First-principles data

When SnSSe (alloy, P-3m1) is measured, the band gap is 1.59 eV (nanostructure, diffuse reflectance). A P substitutional on Se in Janus SnSSe (+0.75% equibiaxial strain parallel to (0001), P doping level 25%) was studied in r2SCAN+D3(BJ), where its calculated widest gap near the Fermi level equals 0.742 eV and its calculated gap between filled and empty levels equals 0.000 eV.